Simulation summary

| Crystal | Space group | System | Method | Remark | Calculated band gap [eV] | lab value |
|---|---|---|---|---|---|---|
| K | Im-3m | - | WC | - | 0.00 | band gap 0 eV (a metal, no gap) |
| NaCu2LaSb2 | P-3m1 | - | TM | - | 0.00 | - |
| rubidium germanium trichloride | R-3, no. 148 | - | DFT (r2SCAN) | - | 4.48 | RbGeCl3 (P21/m): optical gap 3.9 eV (powder, UV-visible absorption edge) |
| Cr2Pt3Cu | P4/mmm, no. 123 | - | PBEsol+DMFT | - | 0.00 | - |
| TiZnCd2 | P4/mmm, no. 123 | - | DFT (r2SCAN) | - | 0.00 | - |
| Ag3CuY4Te8 | P-4, no. 81 | on the lattice of Ag3CuIn4Te8 | WC | - | 1.34 | - |
| AgCuHgSnSe4 | Ama2 | - | hybrid DFT (HSE06) | - | 0.00 | - |
| Zr2PdS6 | P-1, no. 2 | - | SCAN0 | - | 2.38 | - |
| fluorite-type tin(IV) oxide | - | - | HSE12s | - | 2.10 | SnO2 (rutile, P42/mnm): band gap 3.7 eV (0 K) |
| AsS | C2/c | - | optB88-vdW | - | 1.36 | AsS (P21/c): band gap 2.4 eV (single crystal, photoconductivity threshold) |
| C14H16N2Se6 | P-1, no. 2 | at 4 GPa | TM | - | 0.84 | - |
| ordered Cu3Si0.5Ge0.5 | Pmm2, no. 25 | -1% uniaxial strain along [100] | DFT (PBEsol) | - | 0.00 | - |
| PbZn4S3Te2 | I4/mmm | on the lattice of PbCd4S3Te2 | MS-PBEl | - | 0.00 | - |
| AgI3 | R-3m, no. 166 | at 4.5 GPa | DFT (PBEsol) | - | 0.00 | - |
| ordered Cd0.75Zn0.25S0.75Te0.25 | P3m1, no. 156 | at 2 GPa | SG4 | - | 0.00 | - |
| LaY2Co4In2 | C2/m | - | PBEsol+DMFT | - | 0.00 | - |
| AlGaPbBr6 | R3 | -0.5% uniaxial strain along [11-20] | HSE06+D3(BJ) | - | 3.60 | - |
| wurtz-stannite CZSiS | - | - | hybrid DFT (HSE06) | - | 2.73 | band gap 2.94 eV (orthorhombic, wurtzite-derived) |
| Sc4Au3Zn | P4/mmm, no. 123 | - | hybrid DFT (HSE06) | - | 0.00 | - |
| Nb3Sb2 | R-3m, no. 166 | - | r2SCAN+D3(BJ)-ATM | - | 0.00 | - |
| MnGa4 | Im-3m, no. 229 | +1.5% shear strain between [110] and [001] | DFT (r2SCAN) | not the ground state | 0.00 | unstrained MnGa4 (Im-3m): band gap 0 eV (a metal, no gap) |
| BaAgAlF6 | P312, no. 149 | at 6 GPa | hybrid DFT (HSE06) | - | 5.12 | - |
| Cd3MgZn2Se5Te | Cm, no. 8 | +1.5% shear strain between [100] and [010] | hybrid DFT (HSE06) | - | 1.86 | - |
| SiBi4Te7 | P-3m1, no. 164 | - | EV93 | - | 0.75 | - |
| manganous sulfide | P63/mmc, no. 194 | - | hybrid DFT (HSE06) | not the ground state | 0.00 | - |
| MgPb3Sn2S6 | P3m1, no. 156 | -1.5% biaxial strain in the (0001) plane | hybrid DFT (HSE06) | doubtful: so small a gap may close between the k-points | 0.02 | - |
| ordered InP0.2Sb0.8 | I-4, no. 82 | at 3 GPa | CAM-B3LYP | - | 2.80 | - |
| ZnSnHg4S2Se4 | Cm | - | DFT (r2SCAN) | - | 0.76 | - |
| ScFe5 | P6/mmm, no. 191 | +4.5% shear strain between [1-100] and [11-20] | DFT (PBEsol) | - | 0.00 | - |
| Sr3Lu4O9 | R3, no. 146 | - | DFT (r2SCAN) | - | 3.81 | - |
| ordered Sc0.25Ga0.25Al0.5N | Pm, no. 6 | Pm order with 46% unlike pairs | AM05 | - | 3.30 | - |
| palladium monoselenide | P63mc, no. 186 | - | DFT-LDA | - | 0.00 | PdSe (P42/m): band gap 0.2 eV (thermal gap) |